Computed values

AlBN2 [No. 31], under biaxial strain of -1% in the (001) plane by HSE => computed minimum direct band gap 6.215 eV
CdGa2S4 (cadmium thiogallate) [No. 111] by HSE => electron effective mass m* 0.22 m_e [lab value: CdGa2S4 (I-4): electron mass = 0.21 m_e (single crystal, along c, 10 K, analysis of measured exciton spectra)]
Cu2C [No. 225] by HSE => density of states within about 0.2 eV of the Fermi energy 0.382 states/eV per atom, mean carrier speed at the Fermi energy 8.823 10⁵ m/s
Zr2Sn2PtS10 [No. 164], under an applied pressure of 1 GPa by rVV10 => volume 22 Å^3/atom
HgGa2SeTe3 [No. 1] by GGA-PBEsol => formation energy from the elements -0.3 eV/atom
VPtGa [P63/mmc] by HSE (remark: not the ground state; doubtful) => computed bandgap 0.0 eV
IrPt2Cu [No. 47] by LDA => density of states within about 0.2 eV of the Fermi energy 1.085 states/eV per atom, mean carrier speed at the Fermi energy 2.899 10⁵ m/s
Mg4ZnO5 [No. 71], under an applied pressure of 8 GPa by WC => volume 9 Å^3/atom
InGaZnO4 (IGZO) [No. 160], under biaxial strain of -1% in the (0001) plane by vdW-DF3-opt2 => energy difference ΔE with respect to the unstrained lattice 2.440 meV atom⁻¹, mean in-plane stress σ∥ (positive = tensile) -2.826 GPa
W3RuN4 [No. 164] by HSE => computed bandgap 0.0 eV
AlN (aluminum nitride) [No. 136] by HSE => computed bandgap 5.2 eV [lab value: AlN (P63mc): band gap = 6.1 eV (direct)]
Pd2Tl3 [No. 164], under biaxial strain of -1.6% in the (10-10) plane by TM => density of states within about 0.2 eV of the Fermi energy 0.290 states/eV per atom, energy difference ΔE with respect to the unstrained lattice 4.627 meV atom⁻¹, mean in-plane stress σ∥ (positive = tensile) -2.102 GPa
BeZn2CdTe4 [No. 111] by r²SCAN => volume 29 Å^3/atom
η-Hf3N2 [R-3m] by HISS => computed bandgap 0.0 eV
Heusler ZrAu2In [No. 225] by r²SCAN => volume 19 Å^3/atom [lab value: volume = 19.05 Å³/atom (diffraction)]
InB3Sb4 [No. 8] by AM05 (remark: doubtful: it includes the strain energy of another functional's geometry) => formation energy from the elements 0.5 eV/atom
TiHfNiAu [P4mm] by PBEsol+DMFT => maximum dynamically screened moment of a d shell in the paramagnetic state 0.142 Bohr magnetons, largest instantaneous d-shell magnetic moment 1.643 Bohr magnetons, m*/m_band 1.158
K2AgSbO4 [I-4] by LDA => volume 17 Å^3/atom
SrLaPt2Zn2 [No. 164] by HSE => wavenumber of the lowest-lying optical phonon at the Brillouin zone centre (negative if imaginary) 54.04 1/cm
HfTiAl2 [No. 65] by WC => computed bandgap 0.0 eV
LaPtCu2 [No. 160] by HSE => computed bandgap 0.0 eV
InAsO4 (indium(III) arsenate) [No. 88] by GGA-PBEsol => computed minimum direct band gap 1.387 eV
Rb2MnGeS4 [No. 121] by r²SCAN => volume 26 Å^3/atom
NaAgPo [No. 129] by PET-MAD-S 1.6 (machine-learned potential) => wavenumber of the lowest-lying optical phonon at the Brillouin zone centre (negative if imaginary) 31.56 1/cm
SrHfP2O8 [P-3m1] by r²SCAN => density 4.529 g/cm³, mean nearest-neighbor separation 1.671 angstrom, length of lattice vector a 5.229 angstrom, lattice parameter c 7.061 angstrom, P-site bond length averaged over the 4 nearest neighbours 1.534 angstrom
Ba2LaRuO6 [No. 148], under biaxial strain of +0.75% in the (0001) plane by r2SCAN+rVV10 (remark: not the ground state) => maximum site-projected spin moment 2.089 Bohr magnetons [lab value: unstrained Ba2LaRuO6 (P-1): ordered moment = 1.96 μB (powder, for Ru, neutron diffraction)]
WO3 [Pm-3m], +3.6% biaxial strain in the (111) plane by DD-PBE0 => computed bandgap 1.4 eV [lab value: unstrained WO3 (monoclinic): band gap = 2.6 eV (approximate value)]
BaAl [No. 221], lattice fixed to that of BaMg by LDA => computed bandgap 0.0 eV
Tl2HSCl [No. 99] by r2SCAN+SOC => electron effective mass m* 0.50 m_e
Ca2FeCo3Si2P2 [No. 5], (001) plane strained biaxially by +2.4%, remaining dimensions unchanged by LAK => computed bandgap 0.0 eV
CdPbF6 [No. 148], under biaxial strain of +1.5% in the (0001) plane by HSE (remark: doubtful: it relaxed to a cell whose proportions differ from the given one's by over 8%) => computed minimum direct band gap 4.207 eV, energy difference ΔE with respect to the unstrained lattice 0.268 meV atom⁻¹, mean in-plane stress σ∥ (positive = tensile) 0.166 GPa
K2S2O5 [P21/m], -1.5% biaxial strain in the (001) plane by HSE => length of lattice vector a 6.889 angstrom, cell parameter along the b axis 6.102 angstrom, lattice parameter c 7.872 angstrom, density 2.268 g/cm³, mean nearest-neighbor separation 1.758 angstrom, shortest K–neighbor distance in the first coordination shell 2.688 angstrom [lab value: K2S2O5 (P21/m): a = 6.921, b = 6.16, c = 7.537 Å (single crystal, 298 K, single-crystal X-ray diffraction, on the paper's own axes); unstrained K2S2O5 (P21/m): density = 2.3 g/cm³ (298 K)]